Computed values

monoclinic ordered Y₃SiTe₀.₅S₁.₅ (#12)
functional: DFT (r2SCAN)
principal component of the electric field gradient at the silicon site: 0.23 ×10²¹ V/m²
silicon electric field gradient (EFG) asymmetry parameter: 0.26
principal component of the electric field gradient at the tellurium site: 4.34 ×10²¹ V/m²
tellurium electric field gradient (EFG) asymmetry parameter: 0.50

V4CNS2 (P-3m1)
functional: DFT (r2SCAN)
average QTAIM atomic volume of V: 8.6 Å³
average QTAIM atomic volume of C: 11.2 Å³
average QTAIM atomic volume of N: 10.7 Å³
average QTAIM atomic volume of S: 18.0 Å³

Fe2CoRuP2 (Pmc21)
functional: DFT (r2SCAN)
magnetic moment per atom: 0.7 μB per atom

hexagonal RuSc₆Sb₂ (#189)
functional: DFT (r2SCAN)
V/N: 22 Å³ per atom

tetragonal Co₂WTi₃ (#123)
functional: DFT (r2SCAN)
formation energy: -0.2 eV atom⁻¹

C9H4S4 (C2/c)
functional: r2SCAN+rVV10
average net Bader charge per C atom: -0.16 e
average net Bader charge per H atom: 0.07 e
average net Bader charge per S atom: 0.30 e

hexagonal WCu₆SiS₈ (#186)
functional: DFT (r2SCAN)
distance between the nearest silicon and sulfur atoms: 2.14 Å
distance between the nearest tungsten and sulfur atoms: 2.25 Å
distance between the nearest copper and sulfur atoms: 2.29 Å

cubic CrN
functional: DFT (r2SCAN)
maximum spin moment within an atomic sphere: 2.33 μB
experiment: ordered moment = 2.4 μB (for Cr, in the orthorhombic phase below the Néel point, by neutron diffraction)

monoclinic V₃O₅F (#6)
functional: r2SCAN+U
rate of change of the band gap with pressure: -19.1 meV/GPa
calculated change in band gap per unit volumetric strain: 3.83 eV
calculated direct-gap volume deformation potential a_V: 2.95 eV
d(log moment)/d(log volume): 0.37
bulk modulus: 201 GPa

Na3Er2SbTe6 (C2/m)
functional: r2SCAN+rVV10
distance between the nearest erbium and tellurium atoms: 3.06 Å
distance between the nearest antimony and tellurium atoms: 3.06 Å
distance between the nearest sodium and tellurium atoms: 3.19 Å

monoclinic RhBi₂S₄ (#12)
functional: DFT (r2SCAN)
DOS at E_F with SOC: 0.33 per eV per atom

monoclinic HfCaGe₂O₇ (#5)
functional: hybrid DFT (HSE06)
calculated bandgap energy: 5.9 eV